| Compound | Space group | System | Theory | Remark | Result | experiment |
|---|---|---|---|---|---|---|
| GaAlNSb | P3m1, #156 | at the lattice parameters of GaAlNAs | optB88-vdW | - | density of states within about 0.2 eV of the Fermi level 0.302 states/eV per atom; mean Fermi velocity 5.327 10⁵ m/s | - |
| ScGaN2 | R-3m, #166 | at the lattice parameters of ScAlN2 | PET-OMAD-S (machine-learned potential) | - | lowest optical phonon at the zone centre (negative if imaginary) 165.7 cm⁻¹ | - |
| LiBeAs | P4/nmm, #129 | +2% [100] uniaxial strain | DFT-LDA | - | lowest optical phonon at the zone centre (negative if imaginary) 113.5 cm⁻¹ | - |
| TiWO5 | I4mm, #107 | - | DFT (PBE) | doubtful | hole mass (harmonic mean over directions) 1.423 m_e | - |
| NbMoS4 | - | 2D sheet, uniaxial strain of +0.75% in the sheet plane, transverse to the shortest primitive vector | PET-MAD-S 1.6 (machine-learned potential) | - | energy relative to the unstrained cell 0.473 meV/atom; uniaxial stress, positive in tension 0.652 N/m | - |
| TiGeSiO6 | P2, #3 | - | HSE06 hybrid DFT | - | computed smallest direct gap 6.093 eV | - |
| Li2ZnO4 | I41/amd, #141 | - | RPBE | doubtful: it includes the strain energy of another functional's geometry | energy of formation -0.38 eV per atom | - |
| Ga3NP2 | P3m1, #156 | - | DFT-LDA | - | energy of formation -0.32 eV per atom | - |
| CaCu2O2 | I41/amd, #141 | -1.6% [110] uniaxial strain | DFT-LDA | - | volume 12.1 Å³ per atom | - |
| Al2PAs | R3m | - | PET-OMat-S (machine-learned potential) | - | transverse speed of sound in a polycrystal 3.780 km/s; elastic Debye temperature 445.1 K | - |
| V2Ni3C6 | Cmmm, #65 | - | DFT (PBE) | - | lattice constant a 6.474 Å; lattice constant b 7.586 Å; lattice constant c 4.002 Å | - |
| ZrSiS | P4/nmm, #129 | (110)-plane biaxial strain: +1.6% | DFT (PBEsol) | - | volume 17.0 Å³ per atom | unstrained ZrSiS (P4/nmm): volume 16.95 Å³/atom (diffraction) |